When Bi₄O₇ (space group P-1) ((001)-plane biaxial strain: +2%) is calculated with DFT-r2SCAN, the calculated band gap is 1.53 eV. Experimentally, unstrained Bi4O7 (P-1) has a band gap of 1.89 eV (optical gap quoted from earlier work).

When Sn7C (space group Cm) is calculated with DFT-HSE06, the density of states within about 0.2 eV of the Fermi level is 0.204 states/eV per atom.

When Al₃CuPd₂ (space group P-3m1) is calculated with DFT (LDA), the volume is 13.4 Å³ per atom.

We ran DFT-r2SCAN on LaPt₂ScZn (space group I-4m2) and found that its volume is 20.8 Å³ per atom.

We ran DFT-r2SCAN on AsCo₂S₂Sb (space group P2₁) (uniaxial strain ε = +3% along [001]) (remark: without LO-TO splitting) and found that its highest zone-center phonon frequency is 384 cm⁻¹.

When Al₄As₅B (space group I-4) is calculated with DFT-r2SCAN, the hole mass (harmonic mean over directions) is 0.252 m_e.

When zircon-type LuPO4 (space group I41/amd) (at 4 GPa) is calculated with PET-MAD-S 1.6+D3(BJ) (machine-learned potential), the volume is 11.0 Å³ per atom. As measured, LuPO4 (I41/amd) at ambient pressure has a volume of 11.40 Å³/atom (diffraction).

We ran r2SCANh on Sr2LaFeO6 (space group Fm-3m) (on the lattice of Ba2LaFeO6) and found that its largest spin moment on one atom is 2.882 μB.

We ran DFT-PBEsol on C₂SiTi (space group P-4m2) and found that its mean electron effective mass is 0.50 electron masses.

When AlAs₂B (space group R3m) (uniaxial strain ε = -1% along [1-100]) is calculated with PBEsol on HSE06 bands with spin–orbit coupling (remark: doubtful), the electron mobility at 300 K (along the stress) is 408.9 cm²/(V s), the hole mobility at 300 K (mean over directions) is 637.3 cm²/(V s), the hole mobility at 300 K (along the stress) is 1109 cm²/(V s) and the hole mobility at 300 K (across the stress, on average) is 401.7 cm²/(V s).

When BiTe₃ (space group P4/mmm) is calculated with DFT-PBEsol, the volume is 32.0 Å³ per atom.

We ran PET-OMat-S (machine-learned potential) on InTa₃ (space group Pm-3n) and found that its elastic Debye temperature is 183.8 K.

We ran DFT-HSE06 on AgCuNb (space group P6₃/mmc) and found that its lowest optical phonon at the zone centre (negative if imaginary) is 82.56 cm⁻¹.

When GeO₆Sr₂Ti (space group C2/m) (keeping the Sr₂TiSnO₆ lattice) is calculated with DFT-HSE06, the mean distance to the nearest neighbour is 2.130 Å and the mean distance from the Ge site to its 6 nearest neighbours is 1.958 Å.

We ran HISS on NiCu2Pt (space group P4/mmm) and found that its density of states within about 0.2 eV of the Fermi level is 0.429 states/eV per atom and its mean Fermi velocity is 6.644 10⁵ m/s.

When Ge₃Pb₂ (space group R3m) is calculated with DFT-HSE06, the calculated band gap is 0.00 eV.